DFT results

Compound & Symmetry & System & Theory & Remark & Result & expt. \\
\hline
wurtzite-derived Mg2N3Sb(110) & Cmc21 & 5.1 Å film & HSE06 hybrid DFT & - & calculated energy band gap 1.93 eV & - \\
La5OSn3 & P63/mcm & manganese on the tin site, 1 in 12 & DFT (PBEsol) & - & energy of substitution 3.22 eV & - \\
YbNi2B2C & I4/mmm & (100) surface, 3.5 Å film & HSE06 hybrid DFT & doubtful: it includes the strain energy of another functional's geometry & surface formation energy 1.93 J m-2 & - \\
Mg4Pd5Cu & P4/mmm & (101) surface, 12.3 Å film & r2SCAN meta-GGA & - & surface formation energy 1.61 J m-2 & - \\
GeMgO6SiZn & Cc & - & r2SCAN meta-GGA & - & enthalpy of formation -2.44 eV per atom & - \\
Cs2KMg2Te4Tl & Cm & - & r2SCAN meta-GGA & - & volumetric mass density 4.223 g/cc; average nearest-neighbor distance ⟨dNN⟩ 3.111 Å; unit-cell edge length a 19.95 Å; b-axis length 4.781 Å; lattice parameter c 9.905 Å; ∠(a, c) of the conventional cell 117.2 ° & - \\
BaO6PbTa2 & P4/mmm & - & LAK & - & density of states N(E) averaged over approximately EF ± 0.4 eV 0.355 states/eV per atom & - \\
Cu2SSe2Sn(110) & Cmc21 & 17.6 Å film & optPBE-vdW & doubtful: it includes the strain energy of another functional's geometry & surface formation energy 0.45 J m-2 & - \\
TiIr2 & Cmmm & (100) surface, 7.7 Å film & TM & - & E_vac − EF 4.78 eV & - \\
Cl4Cs2F2Ge & I4/mmm & gallium on the germanium site, 1 in 4 & HSE06 hybrid DFT & doubtful: it includes the strain energy of another functional's geometry & energy of substitution 1.57 eV & - \\
Pt4Cu3 & I4/mmm & (100) surface, 5.4 Å film & DFT (PBEsol) & - & surface formation energy 1.96 J m-2 & - \\
CrS8Sb3 & R-3m & two-dimensional structure, 1 layer & rVV10 & - & magnetic moment per atom 0.10 μB/atom & - \\
CsF6LiZr & P312 & neutral interstitial oxygen atom, 27-atom cell & PBE0 & - & calculated maximum gap around the Fermi energy 6.896 eV; calculated E_LUMO − E_HOMO 6.896 eV & - \\
ZnSiSb2 & I-42d & Se substituting for Sb, 1 in 32 & rMS-RPBEl & doubtful: it includes the strain energy of another functional's geometry & energy of substitution 0.36 eV & - \\
LaPd2Sc & P4/mmm & neutral antisite palladium on the scandium sublattice, 32-atom cell & optPBE-vdW & - & density of states N(E) averaged over approximately EF ± 0.4 eV 0.806 states/eV per atom & - \\
AsGa3In2Sb4(100) & Imm2 & 8.7 Å film & DFT (PBEsol) & - & conduction band minimum below the vacuum level 3.98 eV & - \\
Al3Ga2N6Sc & P3m1 & sulfur on the nitrogen site (site 4 of 6), 1 in 18 & r2SCAN meta-GGA & - & energy of substitution 2.77 eV & - \\
Al5Cr4 & I4/mmm & - & DFT (PBEsol) & - & magnetic moment per atom 0.31 μB/atom & - \\
ScZrRuIr & Imm2 & - & DFT-LDA & - & density of states N(E) averaged over approximately EF ± 0.4 eV 0.384 states/eV per atom & - \\
MnNi2Zn & Fm-3m & (110) surface, 6.0 Å film & r²SCAN+rVV10 & doubtful & DOS spin polarization near EF -35.80 % & - \\
PbSe2Sn(001) & P4/nmm & 12.1 Å film & HSE03 & - & calculated direct band gap 0.774 eV & - \\
Ca2CuN2 & I4/mmm & - & HSE06 hybrid DFT & - & density of states N(E) averaged over approximately EF ± 0.4 eV 0.501 states/eV per atom & - \\
SbSiTi & - & (100) slab, about 9 Å thick (on the ordered crystal's own axes), with Hf for the outermost Ti & HSE06 hybrid DFT & - & density of states N(E) averaged over approximately EF ± 0.2 eV 0.503 states/eV per atom & - \\
Sn3PO4F3 & P1 & S substituting for O (1-fold site), 1 in 12 & DFT-LDA & - & calculated maximum gap around the Fermi energy 3.239 eV; calculated E_LUMO − E_HOMO 3.239 eV & Sn3PO4F3 (R3): optical gap = 4.31 eV (at room temperature, by diffuse reflectance, on a powder) \\
rocksalt lead(II) telluride & - & titanium on the lead site, 1 in 16 & DFT (PBEsol) & - & energy of substitution 0.69 eV & - \\
CrMo7N8 & P3m1 & fluorine on the nitrogen site (site 4 of 4), 4.17% F & DFT-LDA & - & density of states N(E) averaged over approximately EF ± 0.4 eV 0.417 states/eV per atom & - \\
CoN3Ra(010) & C2/m & 8.9 Å film & PET-MAD-S 1.6 (machine-learned potential) & - & surface formation energy 0.55 J m-2 & - \\
Ba3Fe2InO9 & P-3m1 & gallium on the iron site, 1 in 4 & DFT (PBEsol) & - & density of states N(E) averaged over approximately EF ± 0.4 eV 0.349 states/eV per atom; DOS spin polarization near EF -8.16 %; net magnetic moment of the simulation cell (spin only) 9.305 Bohr magnetons; maximum spin magnetic moment on a single atom 2.339 Bohr magnetons & - \\
AlBa2Te4 & P21/m & bromine on the tellurium site (site 1 of 3), 1 in 16 & r2SCAN meta-GGA & - & unit-cell edge length a 8.063 Å; b-axis length 6.999 Å; lattice parameter c 9.832 Å; avg. dopant–NN distance 2.464 Å; relative change in volume per atom 1.063 % & - \\
BrClTh & P21/m & selenium on the bromine site, 1 in 8 & HSE06+D3(BJ) & - & density of states N(E) averaged over approximately EF ± 0.4 eV 0.328 states/eV per atom & - \\
CHf2N2Nb2 & Imm2 & - & BEEF-vdW & - & density of states N(E) averaged over approximately EF ± 0.4 eV 0.427 states/eV per atom & - \\
Al5CuIr4(110) & P4/mmm & 6.3 Å film & rev-vdW-DF2 & doubtful: it includes the strain energy of another functional's geometry & surface formation energy 1.99 J m-2 & - \\